DFT-LDA predicts that Sn3SeS5 [R3] has a mean atomic volume of 22.0 Å^3/atom.
rev-vdW-DF2 predicts that tungstenite (WS2) [No. 194] (+1% [1-100] uniaxial strain) has a calculated E_g (direct) of 1.743 eV. Measurements on unstrained WS2 (P63/mmc) find a smallest direct gap of 2.0 eV (300 K, A exciton transition energy, exciton binding not added).
TASK gives ordered AlP0.4Sb0.6 [No. 119] a direction-averaged hole mass m_h (harmonic mean) of 0.282 m_e.
r2SCAN meta-GGA predicts that SnZnN2 [No. 166] has a mass per unit volume of 7.871 g/cc, a ⟨d_NN⟩ of 2.221 Å, a lattice parameter a of 3.167 Å, a length of lattice vector c of 15.45 Å and an average of the 6 shortest interatomic distances from the Sn site of 2.205 Å.
r2SCAN meta-GGA gives ZnMn3C [No. 221] ((110)-plane biaxial strain: +2.4%, cell clamped out of plane) a ⟨d_NN⟩ of 2.172 Å, a d_min(C–first shell) of 2.007 Å and a distance from carbon to the furthest atom in its first coordination sphere of 2.031 Å.
HSE06 hybrid DFT gives Mg3ZnO4 [Pm-3m] a calculated E_g (direct) of 5.262 eV.
AM05 gives ordered Ta3ZnGa0.5Al1.5 [No. 5] an electronic DOS in a window of about ±0.4 eV centered on the Fermi energy of 0.425 states/eV per atom.
HSEsol gives Cs2TeBr4I2 [No. 12] a calculated band gap of 2.07 eV. Experiment gives Cs2TeBr4I2 (alloy, Fm-3m) an optical gap of 1.73 eV (300 K, UV-visible absorption onset).